DFT results

r²SCAN gives In4Al2As5Sb (Cm, no. 8) (-2% biaxial strain in the (100) plane) an average volume per atom of 26.8 Å3/atom.
WC gives ordered Hf0.25Zr0.25Ti0.5Si (Pmmm, no. 47) an average volume per atom of 15.9 Å3/atom.
PBE predicts that ordered Hf0.25Zr0.75O2 (P-4m2, no. 115) (-3% biaxial strain in the (001) plane) has an average volume per atom of 11.0 Å3/atom.
PET-MAD-S 1.6 (machine-learned potential) predicts that ordered Sn0.5Si0.5O2 (Pmn21, no. 31) has an average volume per atom of 9.9 Å3/atom.
r²SCAN gives Ba2InSbO6 (P4/mmm, no. 123) an average volume per atom of 14.5 Å3/atom.
PBE gives InAuO (Cmme) (at 6 GPa) an average volume per atom of 18.7 Å3/atom.
r²SCAN predicts that umangite (Cu3Se2) (-1% biaxial strain in the (001) plane) has an average volume per atom of 17.2 Å3/atom. Experiment gives unstrained Cu3Se2 (P-421m) a volume of 17.56 Å³/atom (diffraction).
r²SCAN gives Al3PAs2 (Imm2, no. 44) an average volume per atom of 22.1 Å3/atom.
PBEsol predicts that AuCuSn8 (C222) (+2% uniaxial strain along [100]) has an average volume per atom of 24.2 Å3/atom.
PET-OMat-S (machine-learned potential) predicts that AgCuAl3 (P3m1) (-0.8% biaxial strain in the (0001) plane) has an average volume per atom of 16.4 Å3/atom.
SevenNet-l3i5 (machine-learned potential) gives SrPbIr2O6 (Pmn21) an average volume per atom of 12.8 Å3/atom.
r²SCAN predicts that Sr2ZrRuO6 (I4/m, no. 87) (at 4.5 GPa) has an average volume per atom of 12.7 Å3/atom.
LDA predicts that TiGe (R-3m) has an average volume per atom of 15.3 Å3/atom.
PBE predicts that Nb3W4Mo (Cmm2, no. 35) (+2% biaxial strain in the (001) plane) has an average volume per atom of 17.1 Å3/atom.
SevenNet-0+D3(BJ) (machine-learned potential) gives ordered ScIn0.5Ga0.5O3 (Cm, no. 8) (+2.4% biaxial strain in the (001) plane) an average volume per atom of 12.3 Å3/atom.
LDA predicts that Ti3MoN2 (Imm2) (+1.5% uniaxial strain along [010]) has an average volume per atom of 12.0 Å3/atom.
r²SCAN gives ordered RuGe0.5Si0.5 (P4/mmm, no. 123) (+1% biaxial strain in the (110) plane) an average volume per atom of 13.2 Å3/atom.
MACE-MPA-0 (machine-learned potential) predicts that CoPd2Ni3 (C2, no. 5) (-3% uniaxial strain along [001]) (remark: doubtful) has an average volume per atom of 12.7 Å3/atom.
r²SCAN predicts that WN (P63mc, no. 186) has an average volume per atom of 11.8 Å3/atom. In the lab, WN (P-6m2) shows a volume of 10.23 Å³/atom (diffraction).
SevenNet-0 (machine-learned potential) predicts that ordered Fe3Ge0.5Si0.5 (P4/mmm, no. 123) (+2% biaxial strain in the (001) plane) has an average volume per atom of 11.9 Å3/atom.
LDA predicts that TaVS5 (Pmm2, no. 25) has an average volume per atom of 19.9 Å3/atom.
rSCAN gives rock-salt PbSe (Fm-3m) an average volume per atom of 29.4 Å3/atom. Measurements on PbSe (Fm-3m) find a volume of 28.45 Å³/atom (120 K, diffraction).
PBEsol gives hcp Ru (P63/mmc) (+0.5% biaxial strain in the (0001) plane) an average volume per atom of 13.4 Å3/atom. As measured, unstrained Ru (P63/mmc) has a volume of 13.57 Å³/atom (diffraction).
r²SCAN gives HfTaN (Pmn21, no. 31) (Pmn21 order with 50% unlike pairs) an average volume per atom of 14.1 Å3/atom.
PET-OMAD-S (machine-learned potential) predicts that MgCdHg3ZnTe6 (P1, no. 1) (+2.4% uniaxial strain along [010]) has an average volume per atom of 33.4 Å3/atom.
MACE-MPA-0 (machine-learned potential) predicts that SrZn2Ge2 (I4/mmm, no. 139) (at 1.5 GPa) has an average volume per atom of 20.3 Å3/atom.
PBEsol gives ordered Hf0.5Zr0.25Ti0.25N (Cmmm, no. 65) (at 2 GPa) an average volume per atom of 10.9 Å3/atom.
PBE gives delafossite YCuO2 (R-3m, no. 166) (+1% uniaxial strain along [0001]) an average volume per atom of 15.8 Å3/atom.
PBEsol gives NbIrCo2 (P4/mmm, no. 123) an average volume per atom of 12.7 Å3/atom.
PBE+D3(BJ) gives ordered AsSbS1.5Te1.5 (Cm, no. 8) an average volume per atom of 25.3 Å3/atom.
r²SCAN gives ReO3-type WO3 (-0.5% uniaxial strain along [110]) an average volume per atom of 13.7 Å3/atom. In experiments on unstrained WO3 (P21/c), the volume is 13.24 Å³/atom (diffraction).
GFN1-xTB (tight binding) predicts that SiGe3 (P3m1) has an average volume per atom of 23.7 Å3/atom.